When NiSiGe in Pmn2_1, no. 31 is calculated with OFR2, the formation energy is -0.16 eV per atom.
When titanium palladium silicide (TiPdSi) in P-62m, no. 189 is calculated with DFT-LDA, the calculated band gap is 0.00 eV.
When MnP-type NiSi in Pnma, no. 62 (-1% uniaxial strain along [100]) is calculated with SevenNet-l3i5 (machine-learned potential), the volume is 12.2 Å³ per atom. When unstrained NiSi (Pnma) is measured, the volume is 12.09 Å³/atom (diffraction).
When Li2AlGaSe4 in I-4 is calculated with HSE, the elastic Debye temperature is 265.4 K.